DFT results

At the r2SCAN level, zirconium tetrachloride in P2/c shows a lattice constant a of 6.501 Å, a lattice constant b of 7.579 Å, a lattice constant c of 6.292 Å and a cell angle β of 108.30 degrees. Experimentally, it has a = 6.361, b = 7.407, c = 6.256 Å (X-ray diffraction, on the paper's own axes). At the HSE06+D3 level, zircon-type terbium phosphate (remark: 4f levels left out) shows a calculated band gap of 7.97 eV. At the PBEsol level, zinc-blende gallium phosphide in F-43m shows a longitudinal speed of sound of 6.12 km/s, a transverse speed of sound of 3.58 km/s and a Debye temperature of 431 K. Experimentally, it has a longitudinal speed of sound of 6.32 km/s (298 K), a transverse speed of sound of 3.75 km/s and a Debye temperature of 456 K (zincblende). According to BLYP, Gd3Ga5O12 in Ia-3d has an isotropic shear modulus of 74.9 GPa, an isotropic Young's modulus of 191 GPa, an isotropic Poisson's ratio of 0.274, an elastic constant C11 of 232 GPa, an elastic constant C12 of 94.9 GPa and an elastic constant C13 of 94.9 GPa. As measured, it has a shear modulus of 88.41 GPa (garnet, single crystal, 293 K, Hill average of single-crystal constants, adiabatic, ultrasonic pulse), a Young's modulus of 225 GPa (garnet, single crystal, average from measured elastic constants, Brillouin scattering), a Poisson's ratio of 0.28 (garnet, single crystal, average from measured elastic constants, Brillouin scattering), a C11 of 285.7 GPa (garnet, single crystal, 293 K) and a C12 of 116 GPa (garnet). At the r2SCAN+rVV10 level, HoAu2 in I4/mmm shows a volume of 20.1 Å³/atom. Experiment gives it a volume of 20.15 Å³/atom (diffraction). According to BEEF-vdW, 3C-aluminum nitride has a lattice constant a of 4.405 Å. Experiment gives it a = 4.373 Å (zincblende). At the optB86b-vdW level, titanium trisulfide in P21/m shows a formation energy of -1.09 eV/atom. According to revPBE+D3, GdAg2 in I4/mmm (remark: in its own antiferromagnetic order) has a net magnetic moment of 0.00 μB/atom.